DFT results

* orthorhombic CrTiO₅ (chromium titanium oxide) in #36, (110) slab, spin-unpolarized: r2SCAN+rVV10 surface formation energy 0.41 J/m²
* GaSb:Zn ([Zn] = 10^20.53 cm⁻³, growth temperature 700 °C, anion share 0.5): HSE (33% exact exchange) defect energies in mass action log₁₀ of the free-hole density n_h in cm⁻³ 20.53
* tetragonal Th-Pd-In compound Th₂Pd₂In in #127, (201) slab: RPBE carbon adsorption energy calculated with the RPBE functional 1.98 eV
* c-boron arsenide, H interstitial defect: the study of a defect (r2SCAN, against HSE06's band edges) defect formation energy for a midgap Fermi level, minimized over the allowed atomic chemical potentials 3.15 eV
* orthorhombic SrCaZnF₆ (strontium calcium zinc fluoride) in #36, ion: Mn2+: a hybrid's calculation of manganese's light (HSE06 ΔSCF on r2SCAN+U's structure, scaled to measurement) luminescence energy of divalent manganese 2.27 eV
* KAu4Sn2 in I4/mcm, (100) surface: DFT (PBE) surface formation energy 0.32 J/m²
* orthorhombic AgAlSeS in #24: HSE06 hybrid DFT calculated lowest direct bandgap 2.78 eV
* cubic Y-Ni-Ru compound Y₂NiRu in #221: r2SCAN meta-GGA ΔE_f -0.35 eV per atom
* trigonal WTeSe in #164: HSE06+D3 ΔE_f -0.35 eV per atom
* tetragonal BaHfN₂ (barium hafnium nitride) in #129: DFT (PBEsol) net magnetic moment μ 0.00 μB/atom
* ReMn3Sb2 in P-4m2: r2SCAN meta-GGA largest local moment 3.93 Bohr magnetons, μ_0M_s 0.49 T, Fermi-level spin polarization magnitude 25 %, energy change from FM to the most stable non-FM ordering -52 meV per magnetic atom
* rhombohedral YNbN₂ (yttrium niobium nitride) in #166, (101̄4) slab: DFT (PBE) surface formation energy 1.08 J/m²
* RbYS2 in R-3m: r2SCAN meta-GGA net magnetic moment μ 0.00 μB/atom
* trigonal MoB₂P₄ in #156: r2SCAN meta-GGA ΔE_f -0.47 eV per atom
* hexagonal CaCuSb (calcium copper antimonide) in #194, (101̄2) slab: r2SCAN+rVV10 vacuum work function 3.51 eV
* Ba3Cu2Au2 in Immm, (010) surface: DFT (PBE) surface formation energy 0.25 J/m²
* orthorhombic NaNbMoO₆ (sodium niobium molybdenum oxide) in #46: r2SCAN+U mean atomic volume 15.6 Å³/atom
* rhombohedral Cs-Pd-Hg-Tl compound Cs₂Pd₃Hg₄Tl in #166: r2SCAN meta-GGA density 8.94 g/cc, signed distance to the hull of all other phases (positive above) -15 meV per atom, cohesive energy (E_coh) 2.05 eV per atom, N(E_F) 0.32 per eV per atom
* H–Si₂–Cl film strained by +1% at an areal hole concentration of 1.65×10¹³ cm⁻²: our DFT code (LDA, charged gate) Stark-induced change in the band gap -29 meV, gate bias voltage -1.67 V, SiO₂-equivalent thickness of the total gate capacitance 1.70 nm
* tetragonal Sr-Ga compound SrGa₄ in #139, (112) slab: r2SCAN meta-GGA surface formation energy 0.68 J/m²
* GaP:Zn ([Zn] = 10^17 cm⁻³, growth temperature 900 °C, anion share 0): VASP (PBEsol with hybrid band edges) log₁₀ of the free-hole density n_h in cm⁻³ 16.97, acceptor ionisation energy 0.0451 eV, thermodynamic supersaturation -0.768 eV
* monoclinic K₃SbI in #12: r2SCAN+rVV10 ΔE_f -0.94 eV per atom
* NiIn2 in Fm-3m, (111) surface, no spin: r2SCAN+rVV10 surface formation energy 1.19 J/m²
* silicon dimer functionalized with H₃CO– (left) and –NH₂ (right) at a strain of −2%: Quantum ESPRESSO (PBE, equivalent core) ΔE_B(Si 2p) of the left atom 0.96 eV, Si 2p core-level shift of the right atom 0.72 eV